Computed values

- monoclinic NiFe$_{2}$F$_{6}$ in C2/m: r2SCAN+U mean atomic volume 12 Å^3/atom
- NiAs-type MgPo in P6$_{3}$/mmc: r2SCAN+rVV10 mean atomic volume 28 Å^3/atom
- tetragonal K$_{4}$HfS$_{4}$ in P-42$_{1}$c: r2SCAN+rVV10 mean atomic volume 30 Å^3/atom
- rhombohedral Li$_{3}$CrF$_{6}$ in R3: r2SCAN+U mean atomic volume 10 Å^3/atom
- cubic ScAg$_{3}$ in Pm-3m: r²SCAN mean atomic volume 19 Å^3/atom
- elpasolite Cs2NaYBr6 in Fm-3m: HSE mean atomic volume 37 Å^3/atom; vs measured: volume = 36.12 Å³/atom (diffraction)
- monoclinic ordered W$_{0.5}$Mo$_{0.5}$Cl$_{2}$F in Cm: r2SCAN+rVV10 mean atomic volume 20 Å^3/atom
- orthorhombic NH$_{4}$TiOF$_{3}$ in Pma2: r2SCAN+rVV10 mean atomic volume 9 Å^3/atom